compound & space group & system & lab value & method & mean atomic volume [A^3/atom] \\
\hline
Al$_{4}$Nb$_{2}$Lu & #139 & - & - & DFT-HSE06 & 18.2 \\
ordered MgS$_{0.25}$Se$_{0.5}$Te$_{0.25}$ & #21 & -0.8% [001] uniaxial strain & - & DFT-PBEsol & 26.7 \\
LaCoSn6 & P4/mmm & at 1 GPa & - & PET-OMat-S (machine-learned potential) & 26.4 \\
Ni$_{5}$PtCo & #160 & - & - & EAM (force field) & 11.5 \\
SnIn$_{4}$Se$_{8}$ & #160 & +3% [1$\bar{1}$00] uniaxial strain & - & PET-OMAD-S (machine-learned potential) & 27.0 \\
B1 gallium phosphide & - & - & GaP (F-43m): volume = 20.24 Å³/atom (diffraction) & DFT-r2SCAN & 16.7 \\
β-tin monosulfide & - & biaxially strained by +1% in the (010) plane & unstrained SnS (Pnma): volume = 24.54 Å³/atom (diffraction) & MACE-MPA-0 (machine-learned potential) & 25.9 \\
IAtCl$_{2}$ & #2 & - & - & r2SCAN+D3(BJ) & 35.6 \\
Li$_{2}$SiWO$_{6}$ & #148 & R$\bar{3}$-type order, 100% pairs of dissimilar atoms & - & DFT-PBEsol & 9.8 \\
Al$_{4}$Fe$_{3}$Mn$_{2}$ & #164 & at a pressure of 12 GPa & - & DFT-PBEsol & 11.1 \\
Cu$_{3}$Pt$_{6}$WMo$_{2}$ & #65 & biaxially strained by +1% in the (001) plane & - & EAM (force field) & 14.5 \\
Mo$_{2}$W$_{3}$Ta$_{3}$ & #71 & +1.2% [001] uniaxial strain & - & EAM (force field) & 16.6 \\
A15 Ti3Ir & Pm-3n & +1% uniaxial strain along [001] & unstrained Ti3Ir (Pm-3n): volume = 15.71 Å³/atom (diffraction) & DFT-r2SCAN & 15.6 \\
RuPd & #164 & - & - & DFT-PBEsol & 13.9 \\
half-Heusler BiPtTb & - & - & - & DFT-PBEsol & 24.7 \\
ordered Cd$_{0.4}$Hg$_{0.4}$Zn$_{0.2}$Se & #119 & -2% [001] uniaxial strain & - & PET-OMAD-S (machine-learned potential) & 27.1 \\
Pd$_{2}$HfBaSb$_{2}$ & #164 & - & - & MS-PBEl & 24.5 \\
Al$_{5}$InP$_{3}$Sb$_{3}$ & #156 & biaxially strained by +0.8% in the (0001) plane & - & PET-OMat-S (machine-learned potential) & 26.4 \\
Co3Al2 & P4/mmm & - & - & optPBE-vdW & 11.6 \\
InPd$_{5}$Zr$_{4}$ & #123 & - & - & r2SCAN+SOC & 18.5 \\
GeSbTe3 & R3m & +4.5% biaxial strain in the (0001) plane & - & r2SCAN+rVV10 & 30.4 \\
Al$_{2}$SSe$_{2}$ & #9 & -1% [001] uniaxial strain & - & MACE-MPA-0 (machine-learned potential) & 24.6 \\
AuPd$_{3}$Nb$_{6}$ & #38 & - & - & MS0 & 16.7 \\
Fe$_{3}$TiHfAs$_{2}$ & #160 & - & - & DFT-HSE06 & 13.2 \\
Ti5Si & P-62m & at 5 GPa & - & DFT-PBEsol & 15.2 \\
PbNi$_{5}$As & #123 & - & - & DFT-HSE06 & 13.1 \\
Pd$_{4}$V$_{3}$Ta & #25 & - & - & MS0 & 14.5 \\
CrFe$_{2}$ZnO$_{6}$ & #146 & - & - & DFT-PBEsol & 9.5 \\
In$_{2}$AlSb$_{3}$ & #44 & +2% [100] uniaxial strain & - & DFT-r2SCAN & 27.3 \\
L12 Pd$_{3}$Ti & - & biaxially strained by +1.2% in the (111) plane & unstrained Pd3Ti (Pm-3m): volume = 13.94 Å³/atom (diffraction) & DFT-PBEsol & 14.7 \\
Sn$_{3}$Pd & #64 & biaxially strained by +1% in the (100) plane & unstrained Sn3Pd (Cmce): volume = 22.45 Å³/atom (diffraction) & PET-OMat-S (machine-learned potential) & 24.0 \\
CrZrP & #62 & - & - & MACE-MPA-0 (machine-learned potential) & 14.8 \\